First-principles data

Task: estimate the PBEsol result for tetragonal BaIn$_3$Pt (space group I4mm, tetragonal).
Answer: average DOS within approximately ±0.2 eV of the Fermi level 0.495 states/eV per atom

Q: What does BEEF-vdW give for tetragonal Al$_4$AuSc$_5$(110) (space group P4/mmm, tetragonal) (9.5 Å film)?
A: The average DOS within approximately ±0.2 eV of the Fermi level is 0.821 states/eV per atom.

Q: What does r2SCAN+SOC give for the (100) surface of MoPt4 (space group I4/m) (12.4 Å film)?
A: The average DOS within approximately ±0.2 eV of the Fermi level is 0.774 states/eV per atom.

Experiment gives MnGe (P213) an ordered moment of 1.81 μB (for Mn, in a model of a helix of constant moment, at 1.8 K, by neutron diffraction, on a powder).
Task: estimate the LDA result for hexagonal manganese monogermanide (space group P6/mmm, hexagonal).
Answer: average DOS within approximately ±0.2 eV of the Fermi level 0.500 states/eV per atom, DOS spin polarization near E$_F$ -22.70 % and largest local spin magnetic moment μ$_{spin}$ 2.288 Bohr magnetons

Q: What does PBEsol give for bcc strontium(111) (13.5 Å film)?
A: The average DOS within approximately ±0.2 eV of the Fermi level is 1.422 states/eV per atom.

Q: What does vdW-DF-cx give for the (0001) surface of MoPt3Pd3 (space group P63/m) (11.2 Å film)?
A: The average DOS within approximately ±0.2 eV of the Fermi level is 0.886 states/eV per atom.

Task: estimate the vdW-DF3-opt1 result for trigonal AuNiPdSn$_2$ (space group P3m1, trigonal).
Answer: average DOS within approximately ±0.2 eV of the Fermi level 0.416 states/eV per atom

Q: What does PBEsol give for a thin film exposing the (10$\bar{1}$0) face of AlCu$_2$ (about 11 Å thick ({211} on the underlying cubic axes), with In for the outermost Al)?
A: The average DOS within approximately ±0.2 eV of the Fermi level is 0.315 states/eV per atom.